DFT results

SrMn<sub>2</sub>Sb<sub>2</sub> [P-3m1] by r2SCAN meta-GGA => unit cell dimension a 4.587 Å, c-axis lattice parameter 7.754 Å [observed: a = 4.58, c = 7.73 Å (single crystal, 120 K, single-crystal XRD)]
TiCoPtAl [R3m], Nb<sub>Ti</sub>, 1 in every 8 substituted by r2SCAN meta-GGA => unit cell dimension a 4.305 Å, c-axis lattice parameter 10.53 Å, ⟨d<sub>NN</sub>⟩ (dopant site, 8-fold coordination) 2.653 Å, per-atom volume change ΔV/V<sub>0</sub> 1.001 %
TiF3 [Pm-3m], Co substituting for Ti, 1 in 8 by r2SCAN meta-GGA => unit cell dimension a 3.907 Å, ⟨d<sub>NN</sub>⟩ (dopant site, 6-fold coordination) 2.037 Å, per-atom volume change ΔV/V<sub>0</sub> -0.272 %
Ca<sub>3</sub>SiO [Imma], Se<sub>Si</sub>, 1 in every 6 substituted by r2SCAN meta-GGA => unit cell dimension a 6.628 Å, length of lattice vector b 9.399 Å, c-axis lattice parameter 6.656 Å, ⟨d<sub>NN</sub>⟩ (dopant site, 12-fold coordination) 3.396 Å, per-atom volume change ΔV/V<sub>0</sub> -0.058 %
CaPd2PAs [I4mm], Sn substituting for As, 1 in 9 by r2SCAN meta-GGA => unit cell dimension a 4.234 Å, c-axis lattice parameter 10.03 Å, ⟨d<sub>NN</sub>⟩ (dopant site, 5-fold coordination) 2.617 Å, per-atom volume change ΔV/V<sub>0</sub> 1.163 %
c-boron nitride, Cr<sub>B</sub>, 1 in every 27 substituted by r2SCAN meta-GGA => unit cell dimension a 3.650 Å, ⟨d<sub>NN</sub>⟩ (dopant site, 4-fold coordination) 1.806 Å, per-atom volume change ΔV/V<sub>0</sub> 3.343 %
disilicon dinitride oxide [Cmc2<sub>1</sub>], Rh<sub>Si</sub>, 1 in every 12 substituted by r2SCAN meta-GGA => unit cell dimension a 9.021 Å, length of lattice vector b 5.511 Å, c-axis lattice parameter 4.872 Å, ⟨d<sub>NN</sub>⟩ (dopant site, 4-fold coordination) 1.936 Å, per-atom volume change ΔV/V<sub>0</sub> 1.953 %
RhCo<sub>5</sub>Al<sub>6</sub> [P4/mmm], Sn<sub>Al</sub> (site 1 of 3), 1 in every 24 substituted by r2SCAN meta-GGA (remark: doubtful: the cells may be in different spin or electronic states, so their differences needn't come from the stated change) => unit cell dimension a 2.892 Å, c-axis lattice parameter 17.02 Å, ⟨d<sub>NN</sub>⟩ (dopant site, 8-fold coordination) 2.530 Å, per-atom volume change ΔV/V<sub>0</sub> 2.235 %
Rb<sub>2</sub>SnZn<sub>2</sub>Te<sub>4</sub> [P-1] by DFT (PBEsol) => unit cell dimension a 4.443 Å, length of lattice vector b 8.542 Å, c-axis lattice parameter 8.610 Å
Sc<sub>2</sub>Hf<sub>3</sub>N<sub>4</sub> [P-3m1] by r2SCAN meta-GGA => unit cell dimension a 3.200 Å, c-axis lattice parameter 12.96 Å
InAl<sub>3</sub>P<sub>2</sub>As<sub>2</sub> [R3m], Se<sub>P</sub> (site 3 of 4), 6.25% Se doping by r2SCAN meta-GGA => unit cell dimension a 4.024 Å, c-axis lattice parameter 78.79 Å, ⟨d<sub>NN</sub>⟩ (dopant site, 4-fold coordination) 2.624 Å, per-atom volume change ΔV/V<sub>0</sub> 0.232 %
Al4PAsSb2 [Amm2], Pb substituting for Al (next to 2 As and 2 Sb), 1 in 24 by r2SCAN meta-GGA => unit cell dimension a 4.188 Å, length of lattice vector b 8.316 Å, c-axis lattice parameter 11.82 Å, ⟨d<sub>NN</sub>⟩ (dopant site, 4-fold coordination) 2.833 Å, per-atom volume change ΔV/V<sub>0</sub> 1.514 %
ErAu2Sn [I4/mmm] by DFT (PBEsol) => unit cell dimension a 4.884 Å, c-axis lattice parameter 6.950 Å, calculated density 13.62 g/cm3, average nearest-neighbor distance 2.997 Å, average bond length from Au to its 8 closest atoms 2.997 Å
Al2PSb [R3m], Ge substituting for Sb (site 2 of 2), 1 in 8 by r2SCAN meta-GGA => unit cell dimension a 4.079 Å, c-axis lattice parameter 40.58 Å, ⟨d<sub>NN</sub>⟩ (dopant site, 4-fold coordination) 2.440 Å, per-atom volume change ΔV/V<sub>0</sub> -1.642 %
Au<sub>5</sub>In<sub>6</sub>Sb<sub>4</sub> [P1], Cd<sub>In</sub> (site 5 of 6), 1 in every 12 substituted by DFT (PBEsol) => unit cell dimension a 4.673 Å, length of lattice vector b 8.064 Å, c-axis lattice parameter 10.50 Å, ⟨d<sub>NN</sub>⟩ (dopant site, 10-fold coordination) 3.102 Å, per-atom volume change ΔV/V<sub>0</sub> -0.461 %
MgPb<sub>4</sub>S<sub>2</sub>Se<sub>3</sub> [Cm], Sb<sub>Pb</sub> (site 4 of 4), 1 in every 12 substituted by r2SCAN meta-GGA => unit cell dimension a 7.138 Å, length of lattice vector b 4.182 Å, c-axis lattice parameter 17.94 Å, ⟨d<sub>NN</sub>⟩ (dopant site, 6-fold coordination) 2.925 Å, per-atom volume change ΔV/V<sub>0</sub> -0.044 %